Simulation summary

| compound | space group | case | experiment | theory | result |
|---|---|---|---|---|---|
| ScGaAlInO₆ | R3, rhombohedral | -0.75% axial strain in the [0001] direction | - | SevenNet-0+D3(BJ) (machine-learned potential) | lowest optical phonon at the zone centre (negative if imaginary) 147.4 cm⁻¹ |
| Zr₃Sn₃N₈ | R3̄m, rhombohedral | - | - | PET-OMat-S (machine-learned potential) | bulk modulus 172 GPa |
| Al₄TeSeS₂ | P3m1, trigonal | - | - | r²SCAN+D4 | mean electron mass 0.50 electron masses |
| AgSbS2 | Pmmm | - | AgSbS2 (phase not stated): formation enthalpy -103 kJ/mol (298 K, EMF) | PBEsol | energy of formation -0.04 eV per atom |
| rocksalt zirconium mononitride | Fm3̄m, cubic | - | bulk modulus 248 GPa | PBEsol | bulk modulus 270 GPa |
| Sr₂TiRuO₆ | P4/mmm, tetragonal | - | - | PBE | density of states within about 0.2 eV of the Fermi level 0.342 states/eV per atom |
| Pb₂ZrTiO₆ (PZT 50/50) | P4mm, tetragonal | - | - | r²SCANh | calculated smallest direct gap 3.989 eV |
| anatase-type ZrO2 | I41/amd | +3% biaxial strain in the (001) plane | - | PBE | energy relative to the unstrained cell 19.51 meV/atom; mean in-plane stress, positive in tension 7.206 GPa |